First-principles data

Formula & Space group & Case & Method & Remark & Result & experiment \\
\hline
cubic Cr2CoPb & Fm-3m, No. 225 & using the Cr2CoGa cell parameters & optB86b-vdW & - & net magnetic moment 0.5 μB/atom & - \\
O3-NaScO2 & - & +3% (0001) biaxial strain & rSCAN & - & volume 12 Å³/atom & unstrained NaScO2 (R-3m): volume 11.77 Å³/atom (diffraction) \\
trigonal Zn6S5Se & P3m1, No. 156 & - & PBEsol & without LO-TO splitting & highest zone-center phonon frequency 338 cm-1 & - \\
Bi2InSbTe6 & - & sheet, +1% biaxial strain in its plane & PBE & - & mean distance to the nearest neighbour 3.030 Å; height between the outermost atoms 7.377 Å; shortest distance from Bi to its first shell of neighbours 3.035 Å; longest distance from Bi to its first shell of neighbours 3.303 Å & - \\
In2PAs & R3m & - & HSE06+D3(BJ) & - & computed band gap 0.8 eV & - \\
TiSi4C5 & I-4m2 & - & PET-OMat-S (machine-learned potential) & - & formation energy -0.2 eV/atom & - \\
trigonal CdZnO2 & P3m1, No. 156 & - & r2SCAN & - & hole mass (harmonic mean over directions) 0.291 m_e & - \\
TaW2Mo & P2/m & - & MACE-MPA-0 (machine-learned potential) & - & lowest optical phonon at the zone centre (negative if imaginary) 139.3 cm⁻¹ & - \\
monoclinic Ge3Si3N8 & Pm, No. 6 & +0.8% (001) biaxial strain & PET-OMAD-S (machine-learned potential) & - & energy relative to the unstrained cell 1.699 meV/atom; mean in-plane stress, positive in tension 2.973 GPa & - \\
rhombohedral KNaO8I2 & R-3m, No. 166 & - & PBEsol & doubtful & mean distance to the nearest neighbour 1.926 Å; lattice constant c 19.89 Å & - \\
wurtzite cadmium(II) selenide & P6_3mc, No. 186 & - & r2SCAN+SOC & - & lowest optical phonon at the zone centre (negative if imaginary) 33.94 cm⁻¹ & - \\
In2Ga6Te3Se5 & P3m1 & at 1 GPa & r2SCAN+D3(BJ) & - & lattice constant a 3.918 Å; lattice constant c 32.52 Å; density 5.475 g/cm³; mean distance to the nearest neighbour 2.520 Å; shortest distance from Se to its first shell of neighbours 2.503 Å; longest distance from Se to its first shell of neighbours 2.618 Å & - \\
orthorhombic TiVN2 & Pmm2, No. 25 & - & SCAN & - & volume 9 Å³/atom & - \\
tetragonal Co6PdGaN2 & P4/mmm, No. 123 & sheared by +4.5% between the [110] and [001] axes & PBEsol & - & net magnetic moment 0.7 μB/atom & - \\
monoclinic MgSn2ZnO4 & Pm, No. 6 & - & MACE-MPA-0 (machine-learned potential) & - & bulk modulus 44 GPa & - \\
MgZnO2 & R-3m & - & rev-vdW-DF2 & - & computed smallest direct gap 2.655 eV & MgZnO2 (alloy, P63mc): band gap 4.5 eV (film) \\
trigonal Mg2Cd3Zn3O8 & P3m1, No. 156 & - & PBE0@PBE & - & computed smallest direct gap 2.392 eV & - \\
OsAgS3 & R3c & - & PBE & - & density of states within about 0.2 eV of the Fermi level 0.697 states/eV per atom & - \\
monoclinic MgSnO2 & Pm, No. 6 & - & PBE+D3(BJ) & - & mean electron effective mass 0.59 m_e & - \\
SrTiNi2Zn & Amm2 & - & rSCAN & - & density of states within about 0.2 eV of the Fermi level 0.773 states/eV per atom & - \\
tetragonal tungstia & P4/nmm, No. 129 & -1% (001) biaxial strain & PBEsol & without LO-TO splitting & highest zone-center phonon frequency 1071 cm-1 & - \\
rhombohedral Zr2Ti2CN3 & R-3m, No. 166 & +1.5% (0001) biaxial strain & WC & - & density of states within about 0.2 eV of the Fermi level 0.351 states/eV per atom & - \\
hexagonal La5Pb3Br & P6_3/mcm, No. 193 & - & PBEsol & - & density of states within about 0.4 eV of the Fermi level 0.866 states/eV per atom; shear modulus (Hill average) 31.13 GPa; Young's modulus (Hill average) 78.48 GPa; elastic constant C11 109.6 GPa; elastic constant C12 41.73 GPa; elastic constant C13 32.08 GPa & - \\
tetragonal La2PbS4 & I-42d, No. 122 & -2.4% (110) biaxial strain & PET-OMAD-S (machine-learned potential) & - & volume 23 Å³/atom & - \\